## α-MgCl2 in R-3m
LDA results
mean atomic volume: 20.9 Å³ per atom
observed: volume 21.88 Å³/atom (diffraction)

## α-GeTe in R3m, +1.5% biaxial strain in the (0001) plane
rSCAN results
mean atomic volume: 28.3 Å³ per atom
observed: unstrained GeTe (Fm-3m): volume 27.27 Å³/atom (diffraction)

## ZrHfGe2O8 in I-4, biaxially strained by +2% in the (100) plane
MACE-MPA-0 (machine-learned potential) results
mean atomic volume: 11.0 Å³ per atom

## MnSe in R-3m, biaxially strained by -2% in the (11-20) plane
SevenNet-0 (machine-learned potential) results
mean atomic volume: 19.5 Å³ per atom
observed: unstrained MnSe (P63mc): volume 24.70 Å³/atom (diffraction)

## Nb2TiHf2N5 in I4mm
PBE results
mean atomic volume: 11.0 Å³ per atom

## CSi2 in P-3m1
PET-OMat-S (machine-learned potential) results
mean atomic volume: 15.3 Å³ per atom

## In4Ga2P3As3 in Cm, -1.5% biaxial strain in the (001) plane
PBEsol results
mean atomic volume: 24.4 Å³ per atom

## InAs, uniaxial [111] strain of -0.75%
PET-OMat-S (machine-learned potential) results
mean atomic volume: 29.5 Å³ per atom
observed: unstrained InAs (F-43m): volume 27.79 Å³/atom (diffraction)

## Ni3CoSi8 in P4/mmm
LDA results
mean atomic volume: 12.6 Å³ per atom

## TaVBi3O9 in P21
PBE+U results
mean atomic volume: 13.7 Å³ per atom

## quartz (SiO2) in P3221
rigid-ion Morse (force field) results
mean atomic volume: 12.7 Å³ per atom
observed: volume 12.56 Å³/atom (diffraction)

## ordered Sc0.75Ga0.25N in P21/m
r2SCAN results
mean atomic volume: 11.0 Å³ per atom

## ordered InP0.5As0.5 in R3m
PET-MAD-S 1.6 (machine-learned potential) results
mean atomic volume: 27.0 Å³ per atom

## NiCo2Si6 in I4/mmm, biaxially strained by -1% in the (100) plane
PBE results
mean atomic volume: 12.8 Å³ per atom

## ordered Hf0.5Ti0.5O2 in Pmmm, biaxially strained by -2% in the (001) plane
PBEsol results
mean atomic volume: 11.1 Å³ per atom

## Ba2BiTaO6 in R-3, +3% biaxial strain in the (10-10) plane
PBEsol results
mean atomic volume: 16.1 Å³ per atom

## PdCoFe2B4 in Pm
PET-OMat-S (machine-learned potential) results
mean atomic volume: 8.6 Å³ per atom

## ZnSiN2 in P3m1
SevenNet-l3i5 (machine-learned potential) results
mean atomic volume: 10.8 Å³ per atom

## ZnCr6GeC2 in P4/mmm
LDA results
mean atomic volume: 10.7 Å³ per atom

## InTlP2 in R3m, biaxially strained by -2% in the (11-20) plane
PBE results
mean atomic volume: 26.8 Å³ per atom

## NiPtFe2 in Pmm2
PET-OMat-S (machine-learned potential) results
mean atomic volume: 12.7 Å³ per atom

## Ga2YN3 in Cm
PBE results
mean atomic volume: 14.0 Å³ per atom

## Ni6SiS2 in I4mm
PBEsol results
mean atomic volume: 11.8 Å³ per atom

## Zn2SeTe in Cm
LDA results
mean atomic volume: 24.6 Å³ per atom